DFT results

Formula	Symmetry	System	Functional	Volume [Å³/atom]	measured
AgNbHf	#129	-	optB88-vdW	19.2	-
InKRb2I2Br2	#10	-	DFT-r2SCAN	43.4	-
ordered AlP0.5As0.25Sb0.25	#111	-	DFT-r2SCAN	23.1	-
Cu4AlRh	#123	-	DFT-HSE06	12.5	-
Al3Ba3Ge2SbO14	#150	-	DFT-PBEsol	14.1	-
AlZnAsS	#160	ε_biax = -2.4% in the (0001) plane	PBEsol+D3(BJ)	19.8	-
gamma-titanium aluminide	#123	-	DFT-r2SCAN	16.1	-
MgCdB4	Pmmm	-	BEEF-vdW	10.4	-
osmium tetroxide	#121	at 6 GPa	HSE06+D3	13.2	OsO4 (C2) at ambient pressure: volume 16.43 Å³/atom (diffraction)
PdCa3Ba	#221	-	PET-OMat-S (machine-learned potential)	39.1	-
SnSc2Se3S	#8	-	DFT-PBEsol	25.1	-
ZrNiCuIn	F-43m	-	PET-OMat-S (machine-learned potential)	16.1	-
NbNi2Ga	P4/mmm	-	SCAN	12.8	-
K6S2Se	#139	-	DFT-r2SCAN	35.2	-
Ti3N	R-3c	-	DFT-PBEsol	13.4	-
gamma-copper(I) bromide	#216	-	PET-OMat-S (machine-learned potential)	23.2	volume 23.03 Å³/atom (diffraction)